First-principles data

## O1 Sc4 [Cmm2]
r2SCAN results
energy of formation: -1.27 eV/atom

## orthorhombic dicalcium germanide
r2SCAN results
energy of formation: -0.72 eV/atom

## Bi2 Ga2 Sn3 [Pnnm]
r2SCAN+rVV10 results
energy of formation: 0.17 eV/atom

## K2NiF4-type Ca2GeO4 [I4/mmm]
r2SCAN0 results
energy of formation: -2.73 eV/atom

## YAl [Cmcm]
r2SCAN results
energy of formation: -0.47 eV/atom

## Sc3 Se1 Te3 [I4₁32]
r2SCAN results
energy of formation: -1.54 eV/atom

## Ca5Ge3 [I4/mcm]
r2SCAN results
energy of formation: -0.73 eV/atom

## (NO2)PtF6 [Cmmm]
optB86b-vdW results
energy of formation: -1.06 eV/atom

## Al1 B4 Bi1 Ga2 O12 [C2]
r2SCAN results
energy of formation: -2.41 eV/atom

## Sc2 Y1 [R-3m]
r2SCAN results
energy of formation: 0.06 eV/atom

## Nb3Si2 [P4/mbm]
r2SCAN results
energy of formation: -0.70 eV/atom

## Al12 Mg16 Ti1 [I-43m], no spin
r2SCAN results
energy of formation: -0.03 eV/atom

## beta-tin(II) tetraborate
HSE06 results
energy of formation: -2.28 eV/atom

## Bi4 S2 Te1 [R-3m]
r2SCAN+D4 results
energy of formation: -0.22 eV/atom

## B1 Fe1 Si1 [C2/m]
r2SCAN results
energy of formation: -0.17 eV/atom

## Na2Pt4Sb3 [Cmce]
r2SCAN results
energy of formation: -0.47 eV/atom

## YCo2Si2 [I4/mmm]
r2SCAN results
energy of formation: -0.76 eV/atom

## Cd1 S1 Te4 Zn4 [Imm2]
r2SCAN+rVV10 results
energy of formation: -0.59 eV/atom

## CaBeTe2 [I-42d]
r2SCAN results
energy of formation: -1.00 eV/atom

## Ca1 Mn1 O4 Sn1 [Pmc2₁]
r2SCAN+U results
energy of formation: -2.39 eV/atom

## Cd5 Se8 Tl2 [I-4m2]
r2SCAN+rVV10 results
energy of formation: -0.55 eV/atom

## Ce1 O6 Ti2 [C2/c]
r2SCAN+rVV10 results
energy of formation: -3.47 eV/atom
experiment: Ce1 O6 Ti2 (C2/m): formation enthalpy -2949 kJ/mol (298 K, oxide melt drop solution calorimetry)

## Ga2 Se2 Te1 [I4₁md]
r2SCAN results
energy of formation: -0.62 eV/atom

## Au2 In5 Mg4 [P2/m]
r2SCAN results
energy of formation: -0.29 eV/atom